{"formula": "HfNiSi", "sg": "F-43m", "case": "(110) surface, 6.1 Å film", "xc": "HSE06", "calculated bandgap energy [eV]": 0.00}
{"formula": "B2 LuAu(110) surface", "case": "9.8 Å thick film", "xc": "LDA (VWN)", "calculated bandgap energy [eV]": 0.00, "expt.": "bulk LuAu (CsCl type, Pm-3m): band gap = 0 eV (a metal, no gap)"}
{"formula": "TaMoSe4", "sg": "C2/m", "xc": "LDA", "calculated bandgap energy [eV]": 0.00}
{"formula": "rhombohedral Al4C3(11-20) surface", "case": "8.3 Å thick film", "xc": "HSE06", "calculated bandgap energy [eV]": 1.68, "expt.": "bulk Al4C3 (R-3m): band gap = 2.3 eV (single crystal, optical absorption)"}